DFT results

Task: estimate the PBE result for orthorhombic LiAlTaP3 (Ama2) (remark: doubtful: the average over energy may be far from the value at the Fermi level itself, and can even change the other way).
Answer: density of states N(E) averaged over approximately EF ± 0.4 eV 0.288 states/eV per atom

Task: estimate the PET-MAD-S 1.6 (machine-learned potential) result for hexagonal WMoN2 (P63/mmc).
Answer: minimum optical phonon frequency ω_min at the Γ point (imaginary modes negative) 71.09 cm^-1

Q: What does PBE+U give for Ni3SnO6 (R3)?
A: The magnetic moment is 0.40 μB per atom.

Q: What does GFN1-xTB (tight binding) give for monoclinic W4Se7S (Cm) ((001) biaxial strain, ε = -1%) (remark: doubtful)?
A: The electron band mass is 0.55 mₑ.

Measurements on unstrained TaN (P-62m) find a volume of 11.34 Å³/atom (diffraction).
Q: What does LDA give for epsilon-TaN (P-62m) ((0001) biaxial strain, ε = -3%)?
A: The cell volume per atom is 10.5 Å³ per atom.

Q: What does PBE+U give for Li4MnO4 (Cmcm)?
A: The magnetic moment is 0.33 μB per atom.

Task: estimate the PBE result for ZrCoP (F-43m).
Answer: cell volume per atom 15.4 Å³ per atom

Q: What does PBEsol give for Tl2MnCoBr6 (P-3m1)?
A: The density of states N(E) averaged over approximately EF ± 0.2 eV is 0.747 states/eV per atom, the spin polarization near the Fermi level is -65.58 % and the maximum site-projected spin moment is 4.306 μB.

Q: What does SevenNet-l3i5 (machine-learned potential) give for orthorhombic Ba3LaSi8 (Cmmm)?
A: The cell volume per atom is 24.4 Å³ per atom.

In experiments on CdS (P63mc), the electron mass is 0.2 m_e (0 K).
Q: What does PBEsol give for wurtzite CdS (P63mc)?
A: The electron band mass is 0.12 mₑ.

Q: What does r2SCAN give for NaCl-type YSe ((001) plane strained biaxially by +2.4%, remaining dimensions unchanged) (remark: without LO-TO splitting)?
A: The top zone-centre optical mode is 208 cm^-1.

Task: estimate the LDA result for trigonal AlBAs2 (P-3m1).
Answer: cell volume per atom 15.4 Å³ per atom